Calculated properties

calcium scandate (Pnma)
functional: an estimate of Ce³⁺'s light (r²SCAN+U ΔSCF and a learned potential's force constants, scaled to measurement)
predicted energy of the 5d–4f luminescence of Ce³⁺: 2.26 eV

Cu2Ga2Se3S (C2)
functional: a fit to the RPA's screening (on r²SCAN's bands)
screening wavenumber: 1.24 Å⁻¹

Ba3RuO7 (P4/mbm)
functional: DFT-r2SCAN
atomic volume: 15.6 Å³/atom

sodium yttrium pyrophosphate (P21)
functional: DD-RSH-CAM with spin-orbit coupling
computed DD-RSH-CAM minimum direct gap minus fundamental gap: 0.02 eV

ZrPd6Au5 (Cmmm)
functional: DFT-r2SCAN
magnetic moment: 0.00 μB per atom

BaBi3Fe3TiO12 (P1)
functional: DFT-r2SCAN
formation energy per atom: -1.95 eV per atom

Gd8CoAl7O24 (P-1)
functional: DFT-r2SCAN
computed E_g: 2.60 eV

SrPH (R3m)
functional: DFT-HSE06
atomic volume: 20.9 Å³/atom

ordered In0.25Al0.75As (P-43m)
functional: DFT-HSE06
N_v*K* for holes (HSE06): 2.1
m_h* in the lightest direction (HSE06): 0.60 m₀
maximum effective mass of holes over all directions with the HSE06 hybrid functional: 0.60 m₀
smallest HSE06 direct gap between the top two valence bands near the band edge: 0.00 eV
assured hole Fermi surface complexity factor (HSE06): 2.1
assured hole density-of-states effective mass (HSE06): 0.99 m₀

NaBi5Nb4O18 (Cm)
functional: r²SCAN+rVV10
G: 56 GPa
modulus of elasticity in tension: 135 GPa

Mn6Ga29 (01-1) surface (P-1)
functional: DFT-r2SCAN
remark: on the first side of (01−1), C next to Ga and Mn, H to Mn
E_ads(dissociated CH4, adjacent fragments, r2SCAN): 0.25 eV

Dy2FeCo2 (Immm)
functional: DFT-r2SCAN
B_0: 96 GPa

YInS3 (P21/m)
functional: DFT-r2SCAN
formation energy per atom: -1.53 eV per atom

Sr3MoO6 (R-3)
functional: DFT-HSE06
computed direct band gap: 3.94 eV

TlTa2S4 (P-6m2)
functional: r²SCAN+rVV10
density: 7.45 g/cm3
decomposition energy (negative if stable): -5 meV per atom
atomisation energy per atom: 5.63 eV per atom
density of states at the Fermi energy: 0.30 per eV per atom

ilmenite-type MgSnO3 (R-3), ion: O, by: vacancy, directions: 3
functional: a learned potential (on structures that it relaxed and DFT didn't)
O vacancy migration barrier for 3D diffusion (machine-learning potential): 1.24 eV

Ca2Ti3O8 (C2/m), (31-1) surface
functional: band alignment (HSE06, as a correction to r²SCAN+rVV10)
HSE06 driving force for photocatalytic H₂ evolution at pH 7: 0.87 eV
VBM offset below the O₂/H₂O redox level at pH 7 (HSE06): 2.32 eV
minimum HSE06 band-edge margin of the lowest-energy surface for straddling the water redox potentials at neutral pH: 0.87 eV

Ag2CdGeTe2Se2 (100) surface (C2)
functional: DFT-r2SCAN
surface energy σ: 0.22 J m-2

L21 CuAuZn2 (211) surface
functional: DFT-r2SCAN
work function Φ: 4.55 eV

stannite copper cadmium tin sulfide (I-42m)
functional: r²SCAN+rVV10
atomic volume: 20.9 Å³/atom

Pd6Cu7 (0001) surface (P63/mmc)
functional: the study of adsorption in HSE06 (starting from r²SCAN's structures)
HSE06 adsorption energy of CO: -1.401 eV

Bi3InSi6O18 (P3)
functional: r²SCANh
formation energy per atom: -2.45 eV per atom

Y4Ni3Bi8 (001) surface (P-4m2), no spin
functional: r²SCAN+rVV10
surface energy σ: 0.74 J m-2

WZnAl2 (I4/mmm)
functional: DFT-r2SCAN
formation energy per atom: -0.15 eV per atom